First-principles data

We ran r2SCAN meta-GGA on Hf$_2$Nb$_3$AlN$_6$ (Amm2) and found that its formation energy is -1.3 eV per atom.

When RuAg2O2F4 (C2/m) (-3% biaxial strain in the (010) plane, other dimensions held) is calculated with r2SCAN meta-GGA, the energy relative to the unstrained cell is 5.190 meV/atom and the mean in-plane stress, positive in tension is -1.467 GPa.

When CaZnV2O7 (C2) is calculated with HSE06 hybrid DFT, the volume is 13 Å³ per atom.

We ran SG4 on Ir$_7$In (Fm$\bar{3}$m) (remark: doubtful) and found that its density of states within about 0.2 eV of the Fermi level is 0.757 states/eV per atom.

When Mn$_3$Fe$_3$PdNi (Cmcm) (4.5 GPa) is calculated with MS-B86bl, the magnetic moment is 2.1 μB per atom.

We ran HSE12s on TiPt$_2$Al (Fm$\bar{3}$m) (remark: without LO-TO splitting) and found that its highest zone-center phonon is 279 cm⁻¹.

We ran r2SCAN+SOC on CoPtPd2Si5 (P3m1) (+1.5% uniaxial strain along [0001]) and found that its density of states within about 0.2 eV of the Fermi level is 0.346 states/eV per atom, its energy relative to the unstrained cell is 1.210 meV/atom and its uniaxial stress, positive in tension is 1.728 GPa.

When B1 cadmium telluride (+1.5% (110) biaxial strain) is calculated with MACE-MPA-0 (machine-learned potential), the volume is 29 Å³ per atom. In the lab, unstrained CdTe (F-43m) shows a volume of 34.01 Å³/atom (diffraction).

When TlGaTe2 (I4/mcm) is calculated with r2SCAN meta-GGA, the bulk modulus is 25 GPa.

When Lu$_6$Al$_2$O (Fm$\bar{3}$m) is calculated with TM, the calculated band gap is 0.0 eV.

We ran PET-OMAD-S (machine-learned potential) on Pd$_3$InSn$_2$ (P$\bar{6}$m2) and found that its energy relative to the P6/mmm order with 60% unlike pairs is 36.63 meV/atom.

We ran r2SCAN meta-GGA on SrAl$_6$Zn$_4$ (P$\bar{6}$m2) and found that its volume is 18 Å³ per atom.

We ran r2SCAN meta-GGA on Cr$_2$ZrS$_4$ (C2/m) (AFM, alternating (001) planes) and found that its magnetic moment is 0.0 μB per atom.

When Sc$_2$CS (R$\bar{3}$m) is calculated with r2SCAN meta-GGA, the density of states within about 0.2 eV of the Fermi level is 0.030 states/eV per atom.

We ran HSE06 hybrid DFT on InB$_4$NP$_4$ (R3m) and found that its calculated band gap is 0.0 eV.

When rhombohedral Rb2MoWCl12 (R-3m) is calculated with TM, the magnetic moment is 0.1 μB per atom.

We ran N12 on ZrAgZn2 (Fm-3m) and found that its elastic constant C44 is 54.41 GPa, its Poisson's ratio (Hill average) is 0.319, its longitudinal speed of sound in a polycrystal is 4.502 km/s, its transverse speed of sound in a polycrystal is 2.319 km/s and its elastic Debye temperature is 303.4 K.

When Tl$_2$SCl$_4$Br$_2$ (I4/mmm) is calculated with GGA-PBEsol, the volume is 26 Å³ per atom.

When C8H14O6S2 (P-1) is calculated with OFR2, the calculated smallest direct gap is 4.653 eV.

When Ag$_4$Sn (C2/m) is calculated with HSE06 hybrid DFT, the volume is 19 Å³ per atom.

We ran v2-sregTM on ordered Mg$_{0.5}$Zn$_{0.5}$Pb$_2$SnSe$_2$S$_2$ (Pm) (2 GPa) and found that its calculated band gap is 0.2 eV.

When Ga$_2$S$_3$ (gallium(III) sulfide) (R$\bar{3}$m) (4.5 GPa) is calculated with M08-SO, the calculated band gap is 2.8 eV. Experiment gives Ga2S3 (monoclinic, Cc) at ambient pressure a band gap of 3.05 eV (single crystal, 300 K, thermoreflectance).

When post-aragonite calcium carbonate (Pmmn) is calculated with HSE06 hybrid DFT, the formation energy is -2.2 eV per atom. Experimentally, CaCO3 (limestone (calcite), R-3c) has a formation enthalpy of -1206.9 kJ/mol (298.15 K).

When InBP$_2$ (P3m1) is calculated with RPA@r2SCAN, the formation energy is 0.1 eV per atom.